Q: What does LAK give for AlLu2NbO7 (Cm) ((001) in-plane biaxial strain of +1.6%)?
A: The calculated energy gap is 4.21 eV.

Task: estimate the GAM result for pyrochlore-type indium pyrosilicate.
Answer: atomic volume 9.9 Å³/atom
In experiments on In2Si2O7 (C2/m), the volume is 11.89 Å³/atom (300 K, diffraction).

Q: What does DFT (r2SCAN) give for As3B6InN4 (Imm2) (-2.4% biaxial strain in (010), no Poisson relaxation)?
A: The average nearest-neighbor distance ⟨dNN⟩ is 1.792 Å, the minimum first-shell distance around In is 2.101 Å and the distance from In to its farthest first-shell neighbor is 2.101 Å.

Task: estimate the DFT (LDA) result for CdSe4Te2Zn5 (P31m).
Answer: electron band mass 0.08 m₀

Task: estimate the SevenNet-l3i5 (machine-learned potential) result for monoclinic barium bismuth oxide (C2/m).
Answer: atomic volume 17.2 Å³/atom
In experiments on it, the volume is 16.51 Å³/atom (diffraction).

Q: What does DFT (LDA) give for Ni3Rh (Pmmn)?
A: The density of electronic states g(E) within roughly 0.2 eV on either side of the Fermi level is 1.553 states/eV per atom, the spin polarization near EF is -50.12 % and the maximum site-projected spin moment is 0.767 Bohr magnetons.

Q: What does DFT (r2SCAN) give for AlCrF6 (Fm-3m) (cell parameters taken from MoAlF6)?
A: The magnetic moment is 0.38 μB/atom.

Task: estimate the hybrid DFT (HSE06) result for Al3AsGa5N7 (P3m1) (remark: doubtful: it includes the strain energy of another functional's geometry).
Answer: formation energy from the elements -0.75 eV atom⁻¹

Task: estimate the LDA+U result for Ni2ZrSnO6 (R3) (spins ferromagnetic).
Answer: magnetic moment 0.40 μB/atom

Q: What does OFR2 give for AuTl (Pnma)?
A: The density of electronic states g(E) within roughly 0.2 eV on either side of the Fermi level is 0.314 states/eV per atom.

Q: What does DFT (PBEsol) give for Mn2Np (Fd-3m) (remark: doubtful: the run may have ended in a false, metastable or unconverged electronic or spin state)?
A: The density of electronic states g(E) within roughly 0.2 eV on either side of the Fermi level is 2.476 states/eV per atom, the spin polarization near EF is -2.56 % and the maximum site-projected spin moment is 0.815 Bohr magnetons.
Measurements on Mn2Np (Laves phase, Fd-3m) find an ordered moment of 0.3 μB (polycrystal, for Np, 5 K, approximate, in applied field, neutron diffraction).

Task: estimate the PET-OMat-S (machine-learned potential) result for Na2CuBi3ZrS8 (C2/m).
Answer: bulk modulus B 36 GPa

Task: estimate the DFT (r2SCAN) result for Co3Ge4Zr (Pm).
Answer: density of electronic states g(E) within roughly 0.2 eV on either side of the Fermi level 0.560 states/eV per atom

Task: estimate the DFT (r2SCAN) result for Bi2CaSr2 (Cmc21) ((001) in-plane biaxial strain of +3%) (remark: doubtful: it relaxed to a cell whose proportions differ from the given one's by over 8%).
Answer: strain energy 7.529 meV/atom and ⟨σ∥⟩ (tension positive) 0.923 GPa

Q: What does MS1 give for In4Sn3 (R-3m)?
A: The density of electronic states g(E) within roughly 0.2 eV on either side of the Fermi level is 0.533 states/eV per atom.

Q: What does hybrid DFT (HSE06) give for AlO8Ta2Y (P2)?
A: The calculated energy gap is 5.27 eV.